Calculated properties

compound	space group	case	experimental value	method	remark	result
AlO₃Y	R3̄c	ε_[0001] = -3.6%, uniaxial	-	HSE06@PBE	-	theoretical smallest direct gap 6.809 eV
AlTi	R3̄m	-	AlTi (P4/mmm): formation enthalpy -72.7 kJ/mol, or -0.377 eV per atom	LDA	-	energy of formation -0.19 eV per atom
CoPd₂Si₆	I4/mmm	-	-	PET-OMat-S (machine-learned potential)	-	lowest optical phonon at the zone centre (negative if imaginary) 73.80 cm⁻¹
Hf₅N₆Nb	C2/m	ε_[100] = +2%, uniaxial	-	MACE-MPA-0 (machine-learned potential)	-	energy relative to the unstrained cell 4.267 meV/atom; uniaxial stress, positive in tension 5.764 GPa
Al₂As₂Ga₃P₃	Imm2	-	-	r2SCAN	-	theoretical smallest direct gap 1.792 eV
O₄PTa	Cmcm	constrained to the PVO₄ lattice	-	HSEsol	-	theoretical band gap 0.00 eV
B₂BaMnO₆	R3̄c	-	-	PBE+U	-	largest spin moment on one atom 3.190 μB
2H-GaP	-	+3.6% [0001]/[112̄0] shear strain	unstrained GaP (F-43m): refractive index 3.02; unstrained GaP (cubic, F-43m): electronic permittivity 9.11	PBEsol	doubtful	mean electronic relative permittivity 10.43; long-wavelength refractive index (mean over directions) 3.229
BrCsI₂Pb	Pmmm	starting symmetry: Pmmm	-	revPBE+D3	-	energy of formation -1.43 eV per atom
Co2RuPd2Si5	P4mm	-	-	TPSS	-	density of states within about 0.2 eV of the Fermi level 0.513 states/eV per atom
rocksalt NSc	Fm3̄m	-	bulk modulus 221 GPa (powder, synchrotron XRD in a diamond anvil cell to 53.9 GPa)	PET-MAD-S 1.6 (machine-learned potential)	-	bulk modulus 203 GPa
Lu₄O₉Y₂	R3	-	-	MACE-MPA-0 (machine-learned potential)	without LO-TO splitting	top optical phonon 566 cm⁻¹